Simulation summary

In the lab, Si3N4 (P31c) shows an optical gap of 5.6 eV (powder, diffuse reflectance edge). When alpha-Si3N4 [P31c] is calculated with HSEsol, the calculated largest gap near E_F is 6.018 eV and the calculated energy of the lowest unoccupied state relative to the highest occupied state is 6.018 eV. In the lab, undoped BN (hexagonal, P63/mmc) shows a band gap of 6.4 eV (approximate). We ran HSE06@PBE on a neutral B-on-N antisite in BN [Cmc21] (under -3% of biaxial strain in the (10-10) plane, 32-atom cell) and found that its calculated largest gap near E_F is 3.136 eV and its calculated energy of the lowest unoccupied state relative to the highest occupied state is 1.815 eV.